Computed values

Pt$_{4}$YCa$_{2}$Ge$_{3}$ (space group P$\bar{4}$m2, no. 115) by DFT (r2SCAN) → σ$_{abs}$/V for a small spherical nanoparticle in water at λ = 400–700 nm 19 μm²/μm³, σ$_{abs}$/V for a small spherical nanoparticle in water at λ = 700–1350 nm 8.5 μm²/μm³
Al$_{3}$YbLaO$_{7}$ (space group P2$_{1}$, no. 4) by DFT (r2SCAN) → occupation n_5d per La atom 1.1, La 5d-band center vs. E$_{F}$ (occupied states) -7.14 eV, occupation n_4f per La atom 0.2, La 4f-band center vs. E$_{F}$ (occupied states) -6.05 eV, occupation n_5d per Yb atom 0.8, Yb 5d-band center vs. E$_{F}$ (occupied states) -6.93 eV
TiKCsS$_{3}$ (space group C2/c, no. 15) by r²SCAN+rVV10 → average electron effective mass 5.20 mₑ
Ti2N (space group R-3m) by DFT (r2SCAN) → interband ε$_{2}$ at 0.5 eV 56, interband ε$_{2}$ at 0.75 eV 51, interband ε$_{2}$ at 1 eV 28, interband ε$_{2}$ at 1.25 eV 24, interband ε$_{2}$ at 1.5 eV 22, interband ε$_{2}$ at 2 eV 18
C$_{4}$H$_{4}$Cl$_{4}$O$_{3}$ (space group P2$_{1}$/c, no. 14) by r²SCAN+rVV10 → mean atomic volume 13.6 A^3/atom [measured: volume 14.61 Å³/atom (293 K, diffraction)]
SnPd$_{2}$U$_{2}$ (space group P4/mbm, no. 127) by DFT (r2SCAN) (remark: metallic, and in good metals electrons carry most of the heat) → K/μ 2.96, v$_{l}$ 3.44 km s⁻¹, shear-wave speed c$_{s}$ 1.66 km s⁻¹, mean sound velocity v$_{m}$ 1.87 km s⁻¹, characteristic Debye temperature Θ 196 K, κ$_{L}$,min 0.47 W/m·K
Hg$_{2}$RbCs$_{2}$Br$_{7}$ (space group I4/mmm, no. 139) by r²SCAN+rVV10 → first-neighbor distance r(Hg–Br) 2.72 Å, first-neighbor distance r(Cs–Br) 3.58 Å, first-neighbor distance r(Rb–Br) 3.77 Å
Bi2TeI (space group R-3m) by r²SCAN+rVV10 → electric field gradient V$_{zz}$ at Te -5.85 ×10²¹ V/m², asymmetry parameter η of the Te EFG tensor 0.00, electric field gradient V$_{zz}$ at I 13.3 ×10²¹ V/m², asymmetry parameter η of the I EFG tensor 0.00, magnitude of C$_{Q}$(I) 221 MHz, highest zero-field quadrupole resonance frequency of the I nuclei 66.4 MHz
Zr2NbGa (space group P4/mmm) by DFT (r2SCAN) → average Bader volume of Zr 16.9 Å^3, average Bader volume of Nb 22.4 Å^3, average Bader volume of Ga 22.1 Å^3
ordered Sr$_{0.5}$Ca$_{0.5}$MgBi$_{2}$ (space group I4mm, no. 107) by r²SCAN+rVV10 → first-neighbor distance r(Mg–Bi) 2.96 Å, Bi–Bi nearest-neighbor distance 3.23 Å, first-neighbor distance r(Ca–Bi) 3.38 Å, first-neighbor distance r(Sr–Bi) 3.52 Å
CaVP2O7 (space group P-1) by hybrid DFT (HSE06) → theoretical smallest direct band-gap energy E$_{g}$,dir 4.23 eV
RhAgCsF$_{6}$ (space group P312, no. 149) by DFT (r2SCAN) → mean atomic volume 20.8 A^3/atom